Calculated properties

Crystal, Symmetry, System, Theory, Volume per atom [A^3/atom], observed
FeCoB, Ima2, +0.75% biaxial strain in the (001) plane, PET-OMat-S (machine-learned potential), 9.0, -
tetragonal Co3Mn, No. 123, -1% equibiaxial strain in (001), revPBE, 11.8, -
tetragonal Cu3Ni3Sb2, No. 115, -, MACE-MPA-0 (machine-learned potential), 13.7, -
cubic In4Sb3N, No. 215, -, PET-MAD-S 1.6 (machine-learned potential), 28.9, -
orthorhombic Zr2SnN4, No. 74, -, PBE, 13.8, -
tetragonal Ni3Pt2Fe3, No. 99, under uniaxial strain of -1.5% in the [110] direction, PBEsol, 12.0, -
monoclinic Ta4ZrC5, No. 12, -, PBE, 11.5, -
trigonal Ge2Si, No. 156, +3% equibiaxial strain in (0001), Tersoff (force field), 22.8, -
boron oxide-I, -, -, PBEsol, 9.1, volume = 9.05 Å³/atom (diffraction)
rhombohedral BiScO3, No. 155, -, PBEsol, 13.9, BiScO3 (C2): volume = 13.73 Å³/atom (diffraction)
cubic perovskite cesium calcium bromide, No. 221, -, LDA, 34.0, -
InGaSb2, Cm, +2.4% biaxial strain in the (100) plane, PBEsol, 32.6, -
Ac2ZnSn, Fm-3m, -, PET-OMat-S (machine-learned potential), 32.3, -
tetragonal Ti2ZrSr3O9, No. 123, +1% equibiaxial strain in (110), PBEsol, 12.8, -
tetragonal PbMn6GeC2, No. 123, -, MACE-MPA-0 (machine-learned potential), 12.4, -
orthorhombic SnGe2SiO8, No. 44, -, rigid-ion Morse (force field), 9.8, -
hexagonal Ti2LaCsS6, No. 187, under an applied pressure of 3 GPa, PW91, 21.5, -
CoPdSi2, P21, -2.4% uniaxial strain along [100], PBEsol, 12.2, -
cubic TaSi3Ge4, No. 215, -, revTPSS, 22.7, -
tetragonal Zr2HfGeO8, No. 115, under an applied pressure of 5 GPa, PBE, 10.9, -
orthorhombic MoW2TaS8, No. 25, -, GFN1-xTB (tight binding), 17.0, -
Sn2Ge3Si3, P3m1, at 8 GPa, rev-vdW-DF2, 22.6, -
21R-silicon carbide, -, under uniaxial strain of +1.5% in the [0001] direction, Tersoff (force field), 10.2, unstrained SiC (P3m1): volume = 10.34 Å³/atom (diffraction)
trigonal ZnMgO2, No. 156, -, PBEsol, 11.8, -